Simulation summary

Tl2SnBr6 [Fm-3m], on the lattice of Tl2SnCl6 by r²SCAN -> conduction-band effective mass 0.22 m_e
wurtzite ZnS by HSE06 -> conduction-band effective mass 0.20 m_e; vs observed: electron mass = 0.28 m_e (experimental value quoted from Madelung's 1992 compilation)
Mg<sub>2</sub>AlSbN<sub>4</sub> [Pmn2<sub>1</sub>, #31], under uniaxial strain of +0.75% in the [001] direction by PBEsol -> conduction-band effective mass 0.22 m_e
minium (Pb<sub>3</sub>O<sub>4</sub>), +2% (100) biaxial strain, out-of-plane dimension fixed by r²SCAN -> conduction-band effective mass 0.41 m_e